* L12 NbRu3 (Pm-3m), Mn_Nb center, sublattice concentration 1/8: OFR2 electronic DOS in a window of about ±0.4 eV centered on the Fermi energy 1.107 states/eV per atom, spin polarisation near the Fermi level 1.22 %, largest single-site spin moment (m_max) 2.486 μ_B
* rhombohedral Cr2GeSe6V (R3), neutral v_V center, 40 atoms per supercell: OFR2 electronic DOS in a window of about ±0.4 eV centered on the Fermi energy 0.325 states/eV per atom, spin polarisation near the Fermi level 49.69 %, M_tot per cell 29.01 μ_B, largest single-site spin moment (m_max) 3.059 μ_B
* monoclinic Ga2S2Te (C2/m): r²SCAN+D3(BJ) electronic DOS in a window of about ±0.4 eV centered on the Fermi energy 0.236 states/eV per atom
* L12 FeNi3: DFT-LDA electronic DOS in a window of about ±0.4 eV centered on the Fermi energy 1.036 states/eV per atom, spin polarisation near the Fermi level -55.39 %, largest single-site spin moment (m_max) 2.761 μ_B [expt.: ordered moment = 2.97 μB (for Fe, neutron diffraction)]
* orthorhombic La5Si2Te (Fmmm), neutral V_La center (site 2 of 3), 32 atoms per supercell: r2SCAN meta-GGA (remark: doubtful: this method may have relaxed the cell to another structure than the given one) electronic DOS in a window of about ±0.4 eV centered on the Fermi energy 0.967 states/eV per atom
* Ti4CuAl (P4/mmm), neutral Al-on-Cu antisite, 24-atom cell: BEEF-vdW electronic DOS in a window of about ±0.4 eV centered on the Fermi energy 1.010 states/eV per atom
* tetragonal ordered Mg2.5Zn0.5Ga2 (P4/mmm): HSE06 hybrid DFT electronic DOS in a window of about ±0.4 eV centered on the Fermi energy 0.307 states/eV per atom
* tetragonal Al2FeMnRh2Ti2 (P-4m2), neutral V_Rh center (site 1 of 2), 32 atoms per supercell: DFT (PBEsol) electronic DOS in a window of about ±0.4 eV centered on the Fermi energy 0.874 states/eV per atom, spin polarisation near the Fermi level -42.38 %, M_tot per cell 4.118 μ_B, largest single-site spin moment (m_max) 1.116 μ_B
* WCr2BiO8 (Cmmm), neutral W-on-Cr antisite, 24-atom cell: OFR2 electronic DOS in a window of about ±0.4 eV centered on the Fermi energy 0.202 states/eV per atom, spin polarisation near the Fermi level -34.46 %, M_tot per cell 8.008 μ_B, largest single-site spin moment (m_max) 2.710 μ_B
* tetragonal MnO4V2 (I4_1/amd), Pb_V center, sublattice concentration 1/8: HSE06 hybrid DFT (remark: not the ground state) electronic DOS in a window of about ±0.4 eV centered on the Fermi energy 0.045 states/eV per atom, spin polarisation near the Fermi level 99.37 %, M_tot per cell 33 μ_B, largest single-site spin moment (m_max) 4.264 μ_B
* trigonal AlIn3N3P (P3m1), Pb_In center (next to 4 N), sublattice concentration 1/12: r2SCAN meta-GGA electronic DOS in a window of about ±0.4 eV centered on the Fermi energy 0.131 states/eV per atom
* monoclinic Al4Ge2Mg2Rh (C2/m), neutral V_Ge center, 36 atoms per supercell: mBEEF electronic DOS in a window of about ±0.4 eV centered on the Fermi energy 0.258 states/eV per atom